Simulation summary

LiTiVO4 [C2/m] / r2SCAN+U / net magnetization 0.00 Bohr magnetons per atom
Ir2 K3 O9 Y1 [No. 194] / DFT-HSE06 / mean atomic volume 14.7 Å³/atom
SrRhO3 [Imma] / DFT-r2SCAN (remark: the crystal is unstable) / reaction energy for O$_{2}$ evolution 0.72 eV per molecule
TlHgCl3 [Pnma] / DFT-HSE06 / calculated minimum direct energy gap 3.45 eV; vs lab value: band gap 2.74 eV (single crystal, 292 K, optical absorption edge)
ordered Rb$_{0.5}$Na$_{0.5}$O [No. 59] / DFT-r2SCAN (remark: the crystal is unstable) / reaction energy for O$_{2}$ evolution 1.16 eV per molecule
NaCl-type LuN / DFT-PBE / density ρ 11.63 g/cc / ΔE vs. competing phases -1335 meV atom⁻¹ / cohesive energy per atom 6.48 eV per atom / D(E$_{F}$) 0.02 per eV per atom; vs lab value: density 11.592 g/cm³ (X-ray)
Ge1 Mn4 P3 Sr2 [No. 156] / DFT-r2SCAN / site magnetic moment (max.) 3.95 μB / J$_{s}$ 0.04 T / unsigned degree of spin polarisation at E$_{F}$ 22 % / energy change from FM to the most stable non-FM ordering -275 meV per magnetic atom
Cd2Ti4N3 [P-3m1] / DFT-r2SCAN / net magnetization 0.00 Bohr magnetons per atom
Ce2 Co1 Cu3 Si4 [No. 134] / DFT-r2SCAN / net magnetization 0.00 Bohr magnetons per atom
Cl3 Pb1 Rb1 [No. 161] / r2SCAN+rVV10 / calculated band gap 3.26 eV
Ag2 Cl6 Hg1 [No. 141] / r2SCAN+rVV10 / mean atomic volume 31.3 Å³/atom
PtZrSe2S2 [R-3m] / r2SCAN+rVV10 / net magnetization 0.00 Bohr magnetons per atom